NaCl-type calcium monotelluride by PET-OMAD-S (machine-learned potential) -> volume 31.1 Å³ per atom [measured: volume 31.93 Å³/atom (diffraction)]
sodium antimony hexafluoride [No. 225], uniaxially strained by +1.5% along [111] by GGA-PBEsol -> volume 18.4 Å³ per atom [measured: unstrained NaSbF6 (Fm-3m): volume 17.13 Å³/atom (diffraction)]
Pd2Si [Fm-3m] by MACE-MPA-0 (machine-learned potential) -> volume 15.7 Å³ per atom [measured: Pd2Si (P-62m): volume 13.94 Å³/atom (diffraction)]
γ-TiCu [No. 129], under an applied pressure of 3 GPa by MACE-MPA-0 (machine-learned potential) -> volume 14.1 Å³ per atom [measured: TiCu (P4/nmm) at ambient pressure: volume 14.22 Å³/atom (diffraction)]